Simulation summary

When Sn4Ge3 [C2/m] (under 8 GPa) is calculated with RPBE+SOC, the electronic DOS in a window of about ±0.2 eV centered on the Fermi energy is 0.454 states/eV per atom. We ran DFT (PBE) on MoN [P63/mmc] (-1.5% biaxial strain in the (0001) plane) and found that its electronic DOS in a window of about ±0.2 eV centered on the Fermi energy is 0.393 states/eV per atom, its strain-induced change in total energy is 10.38 meV/atom and its mean in-plane stress σ∥ (positive = tensile) is -11.03 GPa. When FeB-type HfSi is calculated with WC, the electronic DOS in a window of about ±0.2 eV centered on the Fermi energy is 0.219 states/eV per atom. We ran DFT (PBEsol) on NbCrP8 [C2] and found that its electronic DOS in a window of about ±0.2 eV centered on the Fermi energy is 0.274 states/eV per atom. We ran LDA (VWN) on PdNiAu2Sn4 [P-3m1] and found that its electronic DOS in a window of about ±0.2 eV centered on the Fermi energy is 0.418 states/eV per atom. When TaSbSe5 [I4mm] is calculated with DFT-LDA, the electronic DOS in a window of about ±0.2 eV centered on the Fermi energy is 0.435 states/eV per atom. When Ti2CSn MAX phase (+6.75% shear deformation between [0001] and [1-100]) is calculated with DFT (PBE), the electronic DOS in a window of about ±0.2 eV centered on the Fermi energy is 0.489 states/eV per atom, the strain-induced change in total energy is 19.76 meV/atom and the shear stress τ is 6.072 GPa. When Hf2VN3 [P-3m1] is calculated with WC (remark: doubtful), the electronic DOS in a window of about ±0.2 eV centered on the Fermi energy is 0.490 states/eV per atom. When Nb3CO2 [P-3m1] is calculated with DFT (PBEsol), the electronic DOS in a window of about ±0.2 eV centered on the Fermi energy is 0.383 states/eV per atom. We ran DFT (PBEsol) on Zr4CN3 [Cmmm] and found that its electronic DOS in a window of about ±0.2 eV centered on the Fermi energy is 0.270 states/eV per atom. When Mg2ScTa [Pmm2] ((001) in-plane biaxial strain of +0.8%) is calculated with r2SCAN meta-GGA, the electronic DOS in a window of about ±0.2 eV centered on the Fermi energy is 0.888 states/eV per atom. We ran DFT (PBEsol) on Ti3PtGe4 [Pm] and found that its electronic DOS in a window of about ±0.2 eV centered on the Fermi energy is 0.510 states/eV per atom. We ran PBE+SOC on an atomically thin sheet of Hf3TiSe4Te4 and found that its electronic DOS in a window of about ±0.2 eV centered on the Fermi energy is 0.241 states/eV per atom. When SrHg2Si2 [Imm2] (-2.4% biaxial strain in the (001) plane) is calculated with DFT (PBE), the electronic DOS in a window of about ±0.2 eV centered on the Fermi energy is 0.297 states/eV per atom, the strain-induced change in total energy is 8.552 meV/atom and the mean in-plane stress σ∥ (positive = tensile) is -2.410 GPa. When B2 CoFe [Pm-3m] (-3% strain along the [110] axis, no transverse cell relaxation) is calculated with DFT (PBE), the electronic DOS in a window of about ±0.2 eV centered on the Fermi energy is 0.736 states/eV per atom, the Fermi-surface average of vF is 3.408 10⁵ m/s, the DOS spin polarization near EF is -63.79 %, the largest local spin magnetic moment μ_spin is 2.724 μ_B, the strain-induced change in total energy is 11.94 meV/atom and the stress along the uniaxial loading direction (positive for tension) is -10.97 GPa. In experiments on unstrained CoFe (ordered CsCl type, Pm-3m), the ordered moment is 3.05 μB (for Fe, approximate). We ran DFT (PBE) on a sheet of HfVS4 (+0.8% uniaxial strain in its plane, at right angles to a shortest lattice vector) and found that its electronic DOS in a window of about ±0.2 eV centered on the Fermi energy is 0.486 states/eV per atom, its DOS spin polarization near EF is 95.86 %, its largest local spin magnetic moment μ_spin is 1.038 μ_B, its strain-induced change in total energy is 0.397 meV/atom and its uniaxial stress (tension positive) is 0.561 N/m. We ran DFT (PBE) on Ti4MoN5 [C2/m] and found that its electronic DOS in a window of about ±0.2 eV centered on the Fermi energy is 0.380 states/eV per atom. We ran DFT-LDA on BC8 Ge and found that its electronic DOS in a window of about ±0.2 eV centered on the Fermi energy is 0.189 states/eV per atom. We ran DFT-LDA on fcc Fe [Fm-3m] (remark: not the ground state) and found that its electronic DOS in a window of about ±0.2 eV centered on the Fermi energy is 1.780 states/eV per atom, its Fermi-surface average of vF is 3.507 10⁵ m/s and its largest local spin magnetic moment μ_spin is 0.004 μ_B. Experiment gives it an ordered moment of 0.7 μB (fcc, for Fe, metastable fcc phase). We ran DFT (PBEsol) on Ti3VC2N2 [R3m] ((0001) biaxial strain, ε∥ = -4.5%, ε⊥ = 0) and found that its electronic DOS in a window of about ±0.2 eV centered on the Fermi energy is 0.364 states/eV per atom, its strain-induced change in total energy is 93.61 meV/atom and its mean in-plane stress σ∥ (positive = tensile) is -39.01 GPa. We ran DFT-LDA on RhBi [P63/mmc] (lattice parameters set to PtBi values) and found that its electronic DOS in a window of about ±0.2 eV centered on the Fermi energy is 0.772 states/eV per atom and its Fermi-surface average of vF is 5.829 10⁵ m/s. When CdAg [Pm-3m] is calculated with DFT (PBE), the electronic DOS in a window of about ±0.2 eV centered on the Fermi energy is 0.267 states/eV per atom, the Fermi-surface average of vF is 14.91 10⁵ m/s, the directionally averaged bare plasma frequency is 8.954 eV and the bulk resistivity × MFP, directional mean is 9.312 10⁻¹⁶ Ω m². We ran DFT-LDA on Ga2AsBi [P-4m2] (lattice parameters set to In2AsBi values) and found that its electronic DOS in a window of about ±0.2 eV centered on the Fermi energy is 0.506 states/eV per atom and its Fermi-surface average of vF is 7.920 10⁵ m/s. We ran DFT (PBEsol) on FeCl2 [R-3m] ((0001) biaxial strain, ε∥ = +1.5%, ε⊥ = 0) and found that its electronic DOS in a window of about ±0.2 eV centered on the Fermi energy is 0.818 states/eV per atom, its Fermi-surface average of vF is 1.487 10⁵ m/s, its DOS spin polarization near EF is -100 % and its largest local spin magnetic moment μ_spin is 3.428 μ_B. In experiments on unstrained FeCl2 (CdCl2 type, R-3m), the ordered moment is 4.5 μB (for Fe, extrapolated to 0 K). We ran DFT (PBE) on BaTiO2 [R3m] (on the lattice of BaHfO2) and found that its electronic DOS in a window of about ±0.2 eV centered on the Fermi energy is 0.882 states/eV per atom and its Fermi-surface average of vF is 1.971 10⁵ m/s. We ran optB88-vdW on NbMo3 [Cmmm] (+1% axial strain in the [010] direction) and found that its electronic DOS in a window of about ±0.2 eV centered on the Fermi energy is 0.532 states/eV per atom, its Fermi-surface average of vF is 7.052 10⁵ m/s, its strain-induced change in total energy is 1.224 meV/atom and its stress along the uniaxial loading direction (positive for tension) is 2.439 GPa. We ran DFT (PBEsol) on Nb3Sn [Pm-3m] ((111) in-plane biaxial strain of -1%) and found that its electronic DOS in a window of about ±0.2 eV centered on the Fermi energy is 1.010 states/eV per atom. When LaCrGe3 [P63/mmc] (+3% uniaxial strain along [11-20], other dimensions held) is calculated with vdW-DF-cx, the electronic DOS in a window of about ±0.2 eV centered on the Fermi energy is 0.425 states/eV per atom, the DOS spin polarization near EF is -22.20 % and the largest local spin magnetic moment μ_spin is 1.604 μ_B. When unstrained LaCrGe3 (P63/mmc) is measured, the ordered moment is 1.22 μB (for Cr, by neutron diffraction). When CdGeSe2 [P4mm] is calculated with rVV10, the electronic DOS in a window of about ±0.2 eV centered on the Fermi energy is 0.254 states/eV per atom and the Fermi-surface average of vF is 4.080 10⁵ m/s. We ran AM05 on Ti3Pd3GeSi2 [P-62m] and found that its electronic DOS in a window of about ±0.2 eV centered on the Fermi energy is 0.539 states/eV per atom. When TiNbO4 [P-4m2] (at 7.5 GPa) is calculated with DFT (PBE), the electronic DOS in a window of about ±0.2 eV centered on the Fermi energy is 0.692 states/eV per atom, the DOS spin polarization near EF is 89.41 % and the largest local spin magnetic moment μ_spin is 0.475 μ_B. When Fe2RuNi2 [I4mm] (lattice parameters set to Fe2CoNi2 values) is calculated with DFT (PBEsol) (remark: doubtful), the electronic DOS in a window of about ±0.2 eV centered on the Fermi energy is 1.031 states/eV per atom, the DOS spin polarization near EF is -1.79 % and the largest local spin magnetic moment μ_spin is 2.446 μ_B.